First-principles data

formula, symmetry, system, functional, remark, result, experiment
CdZn3S3Se, Pmm2, -, DFT-r2SCAN, -, unit cell dimension a 3.931 Å; length of lattice vector b 3.931 Å; lattice parameter c 11.24 Å; calculated density 4.626 g/cm^3; mean nearest-neighbour distance 2.385 Å, -
Ca5NbO6, C2/m, +1.2% uniaxial strain along [100], DFT-PBEsol, -, unit cell dimension a 5.792 Å; length of lattice vector b 9.879 Å; lattice parameter c 5.704 Å; calculated density 4.207 g/cm^3; mean nearest-neighbour distance 2.274 Å; minimum distance from Ca to its nearest neighbors 2.325 Å, -
layered LiMoO2, R-3m, at 6 gigapascals, DFT-r2SCAN, -, unit cell dimension a 2.745 Å; lattice parameter c 15.84 Å; calculated density 6.503 g/cm^3; mean nearest-neighbour distance 2.040 Å; minimum distance from Li to its nearest neighbors 2.018 Å; distance from lithium to the furthest atom in its first coordination sphere 2.018 Å, "LiMoO2 (R-3m) at ambient pressure: a = 2.866, c = 15.474 Å (neutron powder diffraction)"
In2AlP2As, P-3m1, -, DFT-PBEsol, -, unit cell dimension a 3.780 Å; lattice parameter c 9.477 Å; calculated density 5.572 g/cm^3; mean nearest-neighbour distance 2.656 Å, -
ZnTe, F-43m, -0.8% uniaxial strain along [111], DFT-r2SCAN, -, unit cell dimension a 6.105 Å; calculated density 5.634 g/cm^3; mean nearest-neighbour distance 2.638 Å; minimum distance from Te to its nearest neighbors 2.638 Å; distance from tellurium to the furthest atom in its first coordination sphere 2.646 Å; ⟨ε_⊥⟩ 0.182 %, "unstrained ZnTe (cubic, F-43m): a = 6.103 Å; unstrained ZnTe (zincblende, F-43m): density 5.65 g/cm³ (300 K)"
Cu3AsSe4, I-42m, -, DFT-r2SCAN, -, unit cell dimension a 5.566 Å; lattice parameter c 11.05 Å; calculated density 5.638 g/cm^3; mean nearest-neighbour distance 2.392 Å; average distance from Cu to its 4 nearest neighbors 2.388 Å, "a = 5.57, c = 10.957 Å (tetragonal, sphalerite-like), density 5.61 g/cm³"
LiTlGeF6, P312, -, DFT-r2SCAN, -, unit cell dimension a 5.125 Å; lattice parameter c 6.082 Å; calculated density 4.776 g/cm^3; mean nearest-neighbour distance 1.940 Å, -
SnSi4Ge2C, Cm, ε_biax = -4.5% in the (001) plane, DFT-r2SCAN, -, unit cell dimension a 11.89 Å; length of lattice vector b 3.570 Å; lattice parameter c 6.926 Å; calculated density 4.435 g/cm^3; mean nearest-neighbour distance 2.156 Å; minimum distance from Sn to its nearest neighbors 2.524 Å, -
PbFBr, P21/m, -, rVV10, doubtful, unit cell dimension a 6.147 Å, -
HfCd, P4/nmm, -, DFT-r2SCAN, -, unit cell dimension a 3.044 Å; lattice parameter c 9.209 Å; calculated density 11.32 g/cm^3; mean nearest-neighbour distance 3.044 Å, -
InGaS2, R3m, ε_biax = -1% in the (0001) plane, r2SCAN+D3(BJ), -, unit cell dimension a 3.675 Å; lattice parameter c 24.11 Å; calculated density 4.393 g/cm^3; mean nearest-neighbour distance 2.418 Å; minimum distance from Ga to its nearest neighbors 2.356 Å; distance from gallium to the furthest atom in its first coordination sphere 2.615 Å, -
SnPtS3Se, Cm, -, r2SCAN+D3(BJ), -, unit cell dimension a 13.15 Å; length of lattice vector b 3.635 Å; lattice parameter c 6.288 Å; calculated density 6.108 g/cm^3; mean nearest-neighbour distance 2.449 Å; cell angle beta (conventional cell) 117.8 degrees, -